Calculated properties

trigonal CaZn₂As₂ (P-3m1) by r²SCAN -> calculated minimum direct band gap 0.875 eV
MgO by PBEsol+D3 -> effective mass of electrons 0.35 m0
tetragonal ordered Mg₀.₅Zn₀.₅Te (P-4m2), +1% biaxial strain in the (001) plane by GGA-PBEsol -> hole eff. mass (directional harmonic avg.) 0.279 m0, strain energy 0.883 meV/atom, mean in-plane normal stress in the tension-positive convention 0.474 GPa
AlB2-type YB₂, at 8 GPa by GGA-PBE -> mean atomic volume 11.5 Å^3/atom; vs experimental value: YB2 (P6/mmm) at ambient pressure: volume = 12.12 Å³/atom (diffraction)
B3 ZnO by RPBE -> calculated minimum direct band gap 0.667 eV; vs experimental value: band gap = 3.27 eV (zinc blende)
β-SiC, -3.6% biaxial strain in the (001) plane, other dimensions held by HSE06@PBE -> calculated band gap 2.02 eV; vs experimental value: unstrained SiC (β (cubic, 3C), F-43m): band gap = 2.3 eV
antifluorite Li₂S (Fm-3m) by GGA-PBEsol -> hole eff. mass (directional harmonic avg.) 0.698 m0, GH 33.62 GPa, modulus of elasticity (Hill average) 79.65 GPa, single-crystal elastic constant C11 85.82 GPa, single-crystal elastic constant C12 20.19 GPa
hexagonal close-packed Lu by GGA-PBEsol -> ρ0λ within the basal plane 13.55 10⁻¹⁶ Ω m², c-axis resistivity scaling figure of merit (ρ0λ) 5.895 10⁻¹⁶ Ω m²
tetragonal MgCd₂Se₃ (I-4m2) by r²SCAN -> mean atomic volume 28.0 Å^3/atom
layered LiNbO₂, at 4 GPa by r²SCAN -> hole eff. mass (directional harmonic avg.) 0.617 m0
B2 TiRu (Pm-3m), at 4.5 GPa by r²SCAN -> electrical resistivity at 300 K 5.0 μΩ-cm
tetragonal CSi₇ (P-4m2) by GGA-PBEsol -> electronic DOS in a window of about ±0.2 eV centered on the Fermi energy 0.057 states/eV per atom, GH 65.88 GPa, modulus of elasticity (Hill average) 164.2 GPa, single-crystal elastic constant C11 191.2 GPa, single-crystal elastic constant C12 57.12 GPa, single-crystal elastic constant C13 72.96 GPa
C15 SrIr₂, -1.5% biaxial strain in the (001) plane by GGA-PBEsol -> density 14.23 g/cm³, mean nearest-neighbour (NN) spacing 2.817 Å, minimum distance from Ir to its nearest neighbors 2.660 Å, longest Ir–X distance (X = first-shell neighbor) 2.706 Å, strain perpendicular to the (001) plane 1.833 %
antifluorite Rb₂S, +0.8% biaxial strain in the (001) plane by GGA-PBEsol (remark: doubtful) -> hole eff. mass (directional harmonic avg.) 2.505 m0
alpha-cristobalite SiO2 (P41212) by PET-OMAD-S (machine-learned potential) -> GH 37.88 GPa, modulus of elasticity (Hill average) 55.63 GPa, single-crystal elastic constant C11 50.60 GPa, single-crystal elastic constant C12 1.75 GPa, single-crystal elastic constant C13 -8.36 GPa, single-crystal elastic constant C33 40.24 GPa; vs experimental value: shear modulus = 39.1 GPa (α-cristobalite, 298 K, isotropic average), Young's modulus = 65.2 GPa (single crystal, Brillouin scattering), C11 = 59.4 GPa (Brillouin scattering), C12 = 3.8 GPa (Brillouin scattering), C13 = -4.4 GPa (Brillouin scattering), C33 = 42.4 GPa (Brillouin scattering)
trigonal AgCuSn₂ (P-3m1) by SevenNet-0 (machine-learned potential) -> mean atomic volume 21.6 Å^3/atom